Calculated properties

When Ag substituting for Ni (next to 8 Au and 4 Ni) in Ni3Au5 (space group Cmmm) (1 in 12) is calculated with r²SCAN, the lattice constant a is 7.459 Å, the lattice constant b is 8.120 Å, the lattice constant c is 4.024 Å, the mean distance from the doped site to its 12 nearest neighbours is 2.814 Å and the change in volume per atom is 1.563 %. We ran WC on the (100) facet of tetragonal Au₄Cu₃ (space group I4/mmm) (7.3 Å slab) and found that its work function is 4.77 eV. As measured, Zn3N2 (cubic anti-bixbyite, Ia-3) has an optical gap of 1.31 eV (film, optical transmittance and reflectance). When Al substituting for Zn in Zn3N2 (space group Ia-3) (1 in 24) is calculated with HSE, the theoretical widest gap near the Fermi level is 0.873 eV and the theoretical gap between filled and empty levels is 0.000 eV. We ran GGA-PBEsol on monoclinic In₅N₂As₂Sb (space group Cm) and found that its formation energy is 0.07 eV per atom. We ran SCAN+rVV10 on a (001) slab of RbTiSe₂ (slab thickness of about 8 Å, indexed in the ordered cell, Se atoms nearest the surface replaced with Te) and found that its electron affinity is 4.28 eV. We ran HSE on the (001) facet of tetragonal TaTi₄C₅ (space group I4/m) (4.3 Å slab) and found that its work function is 3.51 eV. We ran BEEF-vdW on the (010) surface of CaYRhGa (space group Amm2) (6.0 Å film) and found that its work function is 3.55 eV. We ran HSE on the (010) facet of monoclinic Ag₂HgGeS₃Te (space group Cm) (12.0 Å slab) and found that its electron affinity is 4.56 eV.